DFT results

Crystal; Space group; Case; Method; Average volume per atom [Å³/atom]; lab value
t-elemental selenium; -; +1.6% equibiaxial strain in (112̄0); rev-vdW-DF2; 26.0; unstrained Se (P3221): volume 27.10 Å³/atom (diffraction)
PtN2; Pa-3; +0.75% uniaxial strain along [001]; GGA-PBEsol; 9.3; -
rhombohedral Zn₅S₂Se₂Te; R3m; -; HSE12+SOC; 22.9; -
Sr2ZrTiN4; P4mm; -; r²SCAN; 15.7; -
Ti2AlC MAX phase; P63/mmc; -; r2SCAN+SOC; 13.9; -
Au2ZnAsS4; I-42m; -; PET-OMAD-S (machine-learned potential); 21.4; -
rhombohedral ordered Cs₁.₅Na₁.₅As; R3̄m; -; HSE; 41.0; -
tetragonal Ag₂CdSiTe₄; I4̄2m; -; PET-OMAD-S+D3(BJ) (machine-learned potential); 29.5; -
tetragonal NiPtAl₂; P4/mmm; -; HSE; 13.2; -
orthorhombic CdZn₂S₂Se; C222; +1% equibiaxial strain in (001); HISS; 20.3; -
orthorhombic YSc₂InN₄; Pmm2; +2% equibiaxial strain in (010); GGA-PBEsol; 12.6; -
hexagonal NaAlPH; P6₃mc; at 5 gigapascals; DFT-LDA; 14.9; -
orthorhombic Si₃C; Imm2; -; HSE; 14.9; -
trigonal NbWTiC₃; P3m1; -; GGA-PBEsol; 13.1; -
CdSbP; C2; -; r²SCAN; 26.9; -
rhombohedral bismuthyl fluoride (BiOF); R3̄m; -; N12; 15.3; BiOF (P4/nmm): volume 14.66 Å³/atom (diffraction)
GeSi7; I-42m; +2% biaxial strain in the (001) plane; GGA-PBEsol; 20.8; -
B8 beryllium telluride; -; -; GFN1-xTB (tight binding); 17.8; -
monoclinic Nb₆C₂ON₃; Cm; +1.2% equibiaxial strain in (001); r2SCAN+SOC; 11.9; -
Mg3Cd; Pm-3m; -; GGA-PBEsol; 21.4; -
tungstenite (tungsten(IV) sulfide); P6₃/mmc; [112̄0] axis strained uniaxially by +2%; r2SCAN+D3(BJ); 18.2; unstrained WS2 (P63/mmc): volume 17.68 Å³/atom (diffraction)
LaYO3; Imma; -; r2SCAN+rVV10; 15.3; -
monoclinic Be₃MgCd₂Se₆; C2; -; PET-MAD-S 1.6 (machine-learned potential); 22.1; -
orthorhombic MgLa₂; Cmcm; +0.5% equibiaxial strain in (001); HSE; 34.7; -